DFT results

Formula; Space group; System; Functional; Result; expt.
tetragonal Al5Au4Zn3; P-42m; -; PET-OMat-S (machine-learned potential); average volume per atom 18.8 Å3/atom; -
CdZnSSe; P3m1; -; PBE+D3(BJ); average volume per atom 23.8 Å3/atom; -
orthorhombic MgSiN2; Pna21; +2.4% uniaxial strain along [010]; PET-OMat-S (machine-learned potential); average volume per atom 10.9 Å3/atom; -
α-quartz silica; P3_121; +1.5% (0001) biaxial strain; DFT (LDA); calculated direct gap Eg,dir 5.855 eV; unstrained SiO2 (P42/mnm): optical gap 8.75 eV (single crystal, 290 K, optical absorption threshold)
orthorhombic AsRuSb; Pmn2_1; -; DFT-PBEsol; "GH 95.81 GPa; modulus of elasticity (Hill average) 236.4 GPa; isotropic Poisson ratio (VRH) 0.234; aggregate compressional wave velocity VP 5.603 km/s; polycrystalline transverse sound velocity 3.302 km/s; θD from elastic constants 410.0 K"; -
hexagonal Fe4Sb2Zr3; P-62m; uniaxially strained by +3% along [11-20]; DFT-PBEsol; average strain perpendicular to the loading direction -0.873 %; -
tetragonal FePt; P4/mmm; fixed MnFe cell; AM05; "electronic density of states near the Fermi level (within about 0.2 eV) 1.153 states/eV per atom; average band velocity magnitude at EF 5.263 10⁵ m/s; highest spin moment of any atom 0.000 μB"; unstrained FePt (CuAuI type, P4/mmm): ordered moment 2.8 μB (for Fe, 300 K, ordered, moment parallel to c, neutron diffraction)
cubic IrNiSi; F-43m; -; WC; "electronic density of states near the Fermi level (within about 0.2 eV) 0.811 states/eV per atom; average band velocity magnitude at EF 3.630 10⁵ m/s"; -